Formula; Space group; Case; Method; Remark; Result; experimental value
β-Ga2O3; C2/m; -; r2SCAN; -; "shortest distance from O to its first shell of neighbours 1.839 Å; longest distance from O to its first shell of neighbours 2.077 Å"; -
InGaAs₂; P4/nmm, no. 129; -; HSE06; doubtful; density of states within about 0.4 eV of the Fermi level 0.322 states/eV per atom; -
V₃Cr; P4/mmm, no. 123; -; LDA+SOC; -; calculated band gap 0.00 eV; -
L12 Ni₃Si; -; +2% strain along the [110] axis, no transverse cell relaxation; r2SCAN-L; -; "density of states within about 0.2 eV of the Fermi level 0.596 states/eV per atom; mean Fermi velocity 1.472 10⁵ m/s; energy relative to the unstrained cell 4.520 meV/atom; uniaxial stress, positive in tension 6.971 GPa"; -
Ca2HfZrSbP3; Pm; -0.5% biaxial strain in the (001) plane; HSE06; -; volume 22.6 Å³/atom; -
SrCa₂Al; P4/mmm, no. 123; -; PET-OMat-S (machine-learned potential); without LO-TO splitting; highest zone-center phonon 197 cm-1; -
CeCuGe; P6₃/mmc, no. 194; -; PBEsol; doubtful; lattice constant c 7.712 Å; a = 4.286, c = 7.928 Å (15 K, neutron powder diffraction)
NbMnPt₂; I4/mmm, no. 139; -; PBEsol; not the ground state; "elastic constant C12 193.6 GPa; elastic constant C13 175.5 GPa; elastic constant C33 408.3 GPa; elastic constant C44 145.9 GPa; largest spin moment on one atom 2.898 μB; Poisson's ratio (Hill average) 0.284"; -
ilmenite CdSnO3; R-3; +0.75% uniaxial strain along [11-20]; PBEsol; -; "energy relative to the unstrained cell 0.379 meV/atom; uniaxial stress, positive in tension 1.257 GPa"; -
InAl4P2Sb3; Cm; -; HSE06; -; calculated band gap 1.32 eV; -
TaV₂MoO₆; R3, no. 146; pressure: 5 GPa; PBEsol; "doubtful: it relaxed to a cell whose proportions differ from the given one's by over 8%; without LO-TO splitting"; highest zone-center phonon 682 cm-1; -
B₂S₂O₉; C2, no. 5; -; HSE06+D3(BJ); -; lowest optical phonon at the zone centre (negative if imaginary) 97.32 cm⁻¹; -